Calculated properties

crystal & space group & case & functional & remark & result & measured \\
\hline
RuIrCu2Al2 & Fmm2 & - & PET-OMat-S (machine-learned potential) & - & average volume per atom 14 A^3/atom & - \\
Au3PS4 & P-43m & - & DFT-r2SCAN & - & calculated bandgap 0.0 eV & - \\
Nb2MoIr3Co6 & Pmmm & +2.4% biaxial strain in the (001) plane & DFT-PBEsol & - & DOS near EF (about ±0.4 eV) 0.891 states/eV per atom; near-EF spin polarization -4.90 %; largest local spin magnetic moment μ_spin 0.280 μB; total energy per atom referenced to zero strain 19.70 meV per atom; half-trace of the in-plane stress tensor (compression negative) 10.03 GPa & - \\
Ge2Bi2Te5 & Cm & - & HSE12 & - & calculated minimum direct band gap 0.671 eV & - \\
La2AgPb & Fm-3m & - & DFT-HSE06 & - & frequency of the lowest Γ-point optical mode (negative values denote imaginary frequencies) 56.02 cm⁻¹ & - \\
Mn2Fe2Co3 intermetallic & Cm & - & DFT-r2SCAN & - & magnetization M 2.6 μB per atom & - \\
CsO2Cl & Cmcm & +3% biaxial strain in the (100) plane, other dimensions held & r2SCAN0 & - & calculated bandgap 5.3 eV & - \\
CaIr2In7 intermetallic & I4/mmm & - & DFT-HSE06 & without LO-TO splitting & highest Γ-point phonon frequency 212 cm⁻¹ & - \\
BeZn3TeS3 & Ima2 & - & DFT-PBEsol & - & median photon energy hν for optical transitions 5.628 eV; energy relative to the R3m ordering 7.658 meV per atom & - \\
elpasolite cesium sodium indium chloride & - & - & PBEsol+U+D3(BJ) & - & calculated minimum direct band gap 3.172 eV & optical gap = 4.9 eV (powder, UV-vis absorption) \\
Hg4SnS4Te & R3m & on the lattice of Pb4SnS4Te & rev-vdW-DF2 & doubtful & DOS near EF (about ±0.2 eV) 0.166 states/eV per atom & - \\
Zr2IrRu3 intermetallic & R-3m & - & optB88-vdW & doubtful: the average over energy may be far from the value at the Fermi level itself, and can even change the other way & DOS near EF (about ±0.2 eV) 1.130 states/eV per atom & - \\